Simulation summary

| Crystal | Space group | System | Theory | Remark | E_vac − EF [eV] | expt. |
|---|---|---|---|---|---|---|
| Sc6Ga2N | Fm-3m | (111) surface, 10.0 Å film | HSE06 | - | 3.85 | - |
| Mg2ScSn3 | Cmmm | (010) surface, 21.4 Å film | PBEsol | - | 3.85 | - |
| TiSn2S2Se4 | C2/m, No. 12 | two-dimensional crystal, layer count 1 | LDA | - | 5.87 | - |
| W5Mo4 | - | thin (100)-oriented layer, ≈9 Å thick, W → Ta substitution at the outermost W sites | HSE06 | - | 4.13 | - |
| RbMnP(101) | P4/nmm, No. 129 | slab thickness = 14.5 Å | r2SCAN | - | 2.83 | - |
| SrMgAgAl2(010) | Imm2, No. 44 | slab thickness = 6.8 Å | HSE12s | - | 3.53 | - |
| La2AsTe(110) | P4/mmm, No. 123 | slab thickness = 15.6 Å | vdW-DF2 | - | 3.21 | - |
| 4Hb-tantalum disulfide | - | two-dimensional crystal, layer count 1 | HSE06+D3(BJ) | - | 5.11 | TaS2 (P-3m1): work function 5.2 eV |
| SrRh2Zn2(100) | I4/mmm, No. 139 | slab thickness = 6.4 Å | r2SCAN | - | 3.96 | - |
| Ta4TiC5(010) | Immm, No. 71 | slab thickness = 8.8 Å | r2SCAN | - | 3.49 | - |
| Au4Cu2Zn3 | - | thin (001)-oriented layer, about 12 Å thick, orientation given in the ordered crystal's axes, with palladium in place of the outermost gold | r2SCAN | - | 4.53 | - |
| Ti4MoIr3 | I4/mmm | (100) surface, 8.8 Å film | PBEsol | - | 4.63 | - |
| MgCdTe2 | C2/m | (010) surface, 6.3 Å film | LDA | - | 4.61 | - |
| BaSrPtSi | - | (11-20) film, about 11 Å thick (on the ordered crystal's own axes) | r2SCAN | - | 2.56 | - |
| FeAlGe(001) | P4/nmm, No. 129 | slab thickness = 21.9 Å | HISS | - | 3.90 | - |
| ordered GaTe0.25Se0.25S0.5 | - | neutral Ga monovacancy (next to 1 Ga, 2 S and 1 Te) in a sheet, cell size N_atoms = 32 | PBEsol | - | 5.51 | - |
| UFe4Sn2(100) | P42/mnm, No. 136 | slab thickness = 7.1 Å | PBEsol | - | 4.21 | - |
| Sc5Ag4Zn(110) | P4/mmm, No. 123 | slab thickness = 9.5 Å | HSE06 | - | 3.75 | - |
| Hf2CBi(11-20) | P63/mmc, No. 194 | slab thickness = 5.1 Å | AM05 | - | 3.61 | - |
| MnNiS4 | C2/m, No. 12 | two-dimensional crystal, layer count 1 | PBEsol+SOC | - | 5.79 | - |
| ZrPdNiSn(110) | F-43m, No. 216 | slab thickness = 9.1 Å | PBEsol | - | 4.08 | - |
| BaMgZn2Ga2(11-20) | P-3m1, No. 164 | slab thickness = 6.6 Å | r2SCAN | - | 3.38 | - |
| LaPt3Al2(110) | Cmcm, No. 63 | slab thickness = 12.7 Å | HSE06 | - | 3.65 | - |
| UAu2Al2(110) | Cmme, No. 67 | slab thickness = 4.3 Å | PBEsol | not the ground state | 4.22 | - |